Computed values

DFT-PBEsol gives AuRh (#123) a density of states within about 0.4 eV of the Fermi level of 1.429 states/eV per atom, a spin polarisation near the Fermi level of -4.22 %, a largest spin moment on one atom of 0.229 μB and an energy of mixing from Au and Rh in the Fm-3m structure of 232.0 meV/atom.
DFT (LDA) gives KAgN2S6 (R3m) a density of states within about 0.4 eV of the Fermi level of 0.425 states/eV per atom.
hybrid DFT (HSE06) gives TiYGe (#129) a density of states within about 0.4 eV of the Fermi level of 0.689 states/eV per atom.
DFT (r2SCAN) predicts that Lu<sub>2</sub>Ba<sub>3</sub>O<sub>7</sub> (#139) (+2% biaxial strain in the (110) plane, other dimensions held) has a density of states within about 0.4 eV of the Fermi level of 0.984 states/eV per atom, an energy relative to the unstrained cell of 9.790 meV/atom and a mean in-plane stress, positive in tension of 4.258 GPa.
r2SCAN+rVV10 gives CoNiP (P4/nmm) (remark: doubtful: the average over energy may be far from the value at the Fermi level itself, and can even change the other way) a density of states within about 0.4 eV of the Fermi level of 0.325 states/eV per atom.
As measured, CuWO4 (P-1) has an ordered moment of 0.67 μB (triclinic cuproscheelite, for Cu). AM05 gives triclinic copper tungstate (remark: not the ground state; doubtful: the run may have ended in a false, metastable or unconverged electronic or spin state) a density of states within about 0.4 eV of the Fermi level of 0.409 states/eV per atom and a largest spin moment on one atom of 0.000 μB.
LAK gives Pt<sub>3</sub>Se<sub>2</sub>S<sub>6</sub> (#1) a density of states within about 0.4 eV of the Fermi level of 0.419 states/eV per atom.
DFT (LDA) predicts that In2CuGa3O6 (C2/m) (+1.5% biaxial strain in the (001) plane) has a density of states within about 0.4 eV of the Fermi level of 0.217 states/eV per atom.